DFT results

Compound	Space group	Case	Theory	Remark	Result	experimental value
marcasite iron ditelluride	-	-	DFT-LDA	-	volume 20.2 Å³/atom	volume = 21.44 Å³/atom (diffraction)
Al5 In1 P6	P31m	-	PBE+D3(BJ)	-	volume 21.0 Å³/atom	-
Mn1 Ni1	R$\bar{3}$m	-	DFT-LDA	not the ground state; doubtful	density of states within about 0.2 eV of the Fermi level 1.647 states/eV per atom; mean Fermi velocity 2.805 10⁵ m/s	-
SnGe	Imm2	+2% uniaxial strain along [010]	r2SCAN meta-GGA	-	longest distance from Ge to its first shell of neighbours 2.673 Å; mean transverse strain -0.469 %	-
Co2 Rh1 W1	P4/mmm	-	r2SCAN meta-GGA	-	density of states within about 0.2 eV of the Fermi level 0.463 states/eV per atom; mean Fermi velocity 3.260 10⁵ m/s; spin polarisation near the Fermi level 0.74 %; largest spin moment on one atom 0.751 μB	-
wolframite indium orthotantalate	P2/c	-	HSE03	-	calculated band gap 4.89 eV	-
Li7 O6 Sb1	R3	-	HSE06@PBE	-	calculated smallest direct gap 5.588 eV	-
niobium(IV) oxide (NbO$_2$)	C2/m	biaxially strained by +1.2% in the (100) plane	r2SCAN meta-GGA	-	longest distance from Nb to its first shell of neighbours 2.526 Å; strain normal to the (100) plane -1.236 %	-
Al3 Cu2 Ru1	Fmm2	-	r2SCAN meta-GGA	-	calculated band gap 0.00 eV	-
Al1 Ga1 N2	P3m1	-2% uniaxial strain parallel to [1$\bar{1}$00]	DFT (PBE)	-	lattice constant a 3.130 Å; lattice constant c 10.31 Å; density 4.674 g/cm³; mean distance to the nearest neighbour 1.917 Å; shortest distance from Al to its first shell of neighbours 1.906 Å; longest distance from Al to its first shell of neighbours 1.918 Å	-
Al3 As4 In2 Sb1	R3m	-	DFT (PBEsol)	-	density 4.649 g/cm³; mean distance to the nearest neighbour 2.530 Å; lattice constant a 4.196 Å; lattice constant c 51.44 Å; mean distance from the In site to its 4 nearest neighbours 2.606 Å	-
InAgO	Cmme	at 15 GPa	PW91	-	calculated band gap 0.00 eV	-